Computed values

monoclinic InCrGaF₆ (space group #5); r2SCAN+rVV10; max. atomic spin moment ms 3.312 Bohr magnetons
cubic Sr₂CrTaO₆ (space group #225), magnetic moments reversed on every other (111) plane; HLE17; max. atomic spin moment ms 2.902 Bohr magnetons
trigonal RbCrS₂O₈ (space group #147), [0001], [11̄00] shear strain component = +3.6%; TASK; max. atomic spin moment ms 3.030 Bohr magnetons
rhombohedral H₄MnBi₃NS₆ (space group #146); r2SCAN; max. atomic spin moment ms 4.525 Bohr magnetons
trigonal Rb₂AgCrI₆ (space group #164), ferromagnetically ordered; rMGGAC; max. atomic spin moment ms 3.207 Bohr magnetons
cubic C₄H₁₂Br₄FeP (space group #216), ε_biax = +2% in the (001) plane; DSH; max. atomic spin moment ms 4.364 Bohr magnetons
Sr2LaRuO6 (space group P-1), on the lattice of Ba2LaRuO6; vdW-DF-cx; max. atomic spin moment ms 1.915 Bohr magnetons
monoclinic H₄FeO₂Cl₂ (space group #12), -1.5% [001] uniaxial strain; PBEsol; max. atomic spin moment ms 3.533 Bohr magnetons; σ_uniaxial (tensile > 0) -0.580 GPa
MnBiO4 (space group I41/amd), spins parallel; HSE06; max. atomic spin moment ms 1.857 Bohr magnetons
orthorhombic BaSr₂FeO₅ (space group #71), magnetic moments reversed on every other (001) plane; HSE06; max. atomic spin moment ms 2.571 Bohr magnetons
Sr2CuP2O8 (space group C2/m); r2SCAN; max. atomic spin moment ms 0.673 Bohr magnetons; median energy of optical transitions 11.67 eV
rhombohedral La₂NiZrO₆ (space group #148); HSEsol (remark: not the ground state); max. atomic spin moment ms 1.737 Bohr magnetons
cubic Cs₂NaFeBr₆ (space group #225); HSE06 (remark: not the ground state); max. atomic spin moment ms 4.036 Bohr magnetons
orthorhombic Co₂PdSiO₄ (space group #42); r2SCANh; max. atomic spin moment ms 2.611 Bohr magnetons
PdCo2RhO6 (space group R3), R3 order with 100% unlike pairs; SOGGA11; max. atomic spin moment ms 0.401 Bohr magnetons
trigonal TlNiRhCl₆ (space group #162); HSE06; max. atomic spin moment ms 1.640 Bohr magnetons
BaLa2FeS5 (space group I4/mcm), spins ferromagnetic; vdW-DF; max. atomic spin moment ms 3.149 Bohr magnetons
tetragonal Sr₂FeO₄ (space group #139), moments aligned in the same direction; HSE06; max. atomic spin moment ms 3.648 Bohr magnetons [observed: Sr2FeO4 (I4/mmm): ordered moment 2.65 μB (for Fe, 1.8 K, neutron powder diffraction)]
PrAlH6 (space group R-3m); r2SCAN; max. atomic spin moment ms 1.839 Bohr magnetons
rhombohedral Co₃Al₂Se₆ (space group #146), moments aligned in the same direction; HSE06; max. atomic spin moment ms 2.502 Bohr magnetons
CuAl2O4 (space group Fd-3m), +1% uniaxial strain along [001]; HSE12; max. atomic spin moment ms 0.802 Bohr magnetons
monoclinic OsS₂I₁₂ (space group #12); HISS (remark: doubtful: the result may have an error that comes from the set-up or the analysis); max. atomic spin moment ms 1.585 Bohr magnetons
tetragonal RbMnCl₃ (rubidium trichloromanganate) (space group #127), moments aligned in the same direction; r2SCAN; max. atomic spin moment ms 4.542 Bohr magnetons [observed: RbMnCl3 (phase not stated): ordered moment 3.9 μB (for Mn, 4.2 K, from (100)+(003)+(101) magnetic lines, neutron diffraction)]
trigonal FeIr₂ (space group #164), ↑↑↓; AM05; max. atomic spin moment ms 2.453 Bohr magnetons